Computed values

formula; symmetry; case; functional; volume [A^3/atom]; expt.
PdPt3Ge2Si2; #6; uniaxially strained by +1.6% along [001]; GGA-PBEsol; 15.6; -
Mo2W2S3Se5; #156; -0.75% (0001) biaxial strain; GFN1-xTB (tight binding); 18.2; -
CuNaO2; #36; -; GGA-PBEsol; 11.9; CuNaO2 (C2/m): volume 11.44 Å³/atom (diffraction)
Ni3CoGe2Si2; #6; uniaxially strained by -3% along [010]; GGA-PBEsol; 12.3; -
Ga2La; #191; -; r2SCAN meta-GGA; 24.0; volume 23.79 Å³/atom (diffraction)
V2Pb2CaO7; #36; -; PBE+U; 13.8; -
B2NP; #115; -; DFT-LDA; 8.5; -
NaFeF3; Cmcm; spins ferromagnetic; GGA-PBE; 12.3; NaFeF3 (Cmcm): volume 11.95 Å³/atom (300 K, diffraction)
WC-type VC; -; -; GGA-PBE; 9.3; VC (Fm-3m): volume 9.14 Å³/atom (diffraction)
HgGeO3; #12; -; GGA-PBEsol; 12.2; -
Ag2CuLaCl6; Fm-3m; at 2 GPa; GGA-PBEsol; 25.0; -
MoWO6; #11; -; SevenNet-0 (machine-learned potential); 14.5; -